[SevenNet-l3i5 (machine-learned potential)] RbNaZnO2 (I4mm): average volume per atom = 20.7 Å³ per atom
[r2SCAN+rVV10+SOC] CuNbO3 (C2/m): average volume per atom = 13.3 Å³ per atom; vs expt.: volume = 13.54 Å³/atom (diffraction)
[AM05] Pd2AuZn3 (P4/mmm): average volume per atom = 14.2 Å³ per atom
[PBEsol+D3] Ag2SiS3 (Cc), -3% uniaxial strain along [010]: average volume per atom = 19.8 Å³ per atom
[GGA-PBEsol] RbLiZnF6 (P312), -1.5% uniaxial strain along [0001]: average volume per atom = 15.4 Å³ per atom
[LDA] MgZrZn2 (Fm-3m): average volume per atom = 16.2 Å³ per atom
[r²SCAN] Ga2O3 (R-3): average volume per atom = 10.1 Å³ per atom; vs expt.: Ga2O3 (C2/m): volume = 10.44 Å³/atom (273 K, diffraction)
[r2SCAN+SOC] Cd2SeTe (I-42d): average volume per atom = 31.9 Å³ per atom
[PET-OMat-S (machine-learned potential)] ScCo2Sn (Fm-3m), under an applied pressure of 5 GPa: average volume per atom = 14.5 Å³ per atom; vs expt.: ScCo2Sn (Fm-3m) at ambient pressure: volume = 14.81 Å³/atom (diffraction)
[PBEsol+D3] CaMgBiCl (R-3m): average volume per atom = 27.3 Å³ per atom
[PET-OMAD-S (machine-learned potential)] Ni2In3 (P-3m1), -1% biaxial strain in the (11-20) plane: average volume per atom = 17.2 Å³ per atom; vs expt.: unstrained Ni2In3 (P-3m1): volume = 17.65 Å³/atom (diffraction)
[r²SCAN] CuHfN2 (P3m1): average volume per atom = 11.7 Å³ per atom
[PET-OMat-S (machine-learned potential)] HfAu4 (I4/m): average volume per atom = 18.1 Å³ per atom
[GGA-PBEsol] Ba2Rh2Al (R-3m): average volume per atom = 31.2 Å³ per atom
[optB88-vdW] In2Al2AsSb3 (R3m): average volume per atom = 31.3 Å³ per atom
[PET-OMat-S (machine-learned potential)] KTaAs2 (I-42d), under biaxial strain of +0.8% in the (001) plane: average volume per atom = 34.9 Å³ per atom